First-principles data

Calculations on Ba1 Cu1 Ga2 in R3̄m with hybrid DFT (HSE06) yield a theoretical bandgap energy of 0.00 eV.
With optB88-vdW, we obtain for Br2 Sn1 in C2/m a theoretical bandgap energy of 1.80 eV. As measured, Br2 Sn1 (Pnma) has a band gap of 3.4 eV (powder, 300 K, diffuse reflectance).
Calculations on Os1 P4 Si4 in P1 (+1.5% uniaxial deformation along [010]) with HISS yield a theoretical bandgap energy of 2.49 eV.
With r2SCAN+rVV10, we obtain for Ge7 Pb4 Sn1 in P3m1 a theoretical bandgap energy of 0.00 eV.
Calculations on Au1 Ca2 Ga3 in Cm with BEEF-vdW yield a theoretical bandgap energy of 0.00 eV.
With evGW0@PBEsol, we obtain for Na2InSbI5Br in P1 a theoretical bandgap energy of 2.22 eV.
Calculations on TaNiSi in F-43m (-2% biaxial strain in the (001) plane) with DFT-LDA yield a theoretical bandgap energy of 0.00 eV.
With hybrid DFT (HSE06), we obtain for Ag (biaxially strained by -0.75% in the (110) plane) a theoretical bandgap energy of 0.00 eV. As measured, unstrained Ag (Fm-3m) has a band gap of 0 eV (a metal, no gap).
Calculations on Al1 Pt3 in R3̄m with HSE12s yield a theoretical bandgap energy of 0.00 eV.
Calculations on Ti2Pt2GeSi in R3m (-0.75% uniaxial strain along [0001]) with hybrid DFT (HSE06) yield a theoretical bandgap energy of 1.65 eV.
With HISS, we obtain for S1 V1 in Pnma a theoretical bandgap energy of 0.00 eV.
Calculations on Rh2In2Sn in P-3m1 (+3% biaxial strain in the (0001) plane, other dimensions held) with mBEEF yield a theoretical bandgap energy of 0.00 eV.
Calculations on C1 Ge1 in P4₂/mnm with rSCAN yield a theoretical bandgap energy of 2.51 eV.
Calculations on Sr2SiO4 in P21/m with DD-r2SCANH yield a theoretical bandgap energy of 8.15 eV.
With hybrid DFT (HSE06), we obtain for B1 In1 Sb2 in P4̄m2 a theoretical bandgap energy of 0.00 eV.
With rev-vdW-DF2, we obtain for C2 Ge1 Sn3 in Cm a theoretical bandgap energy of 0.00 eV.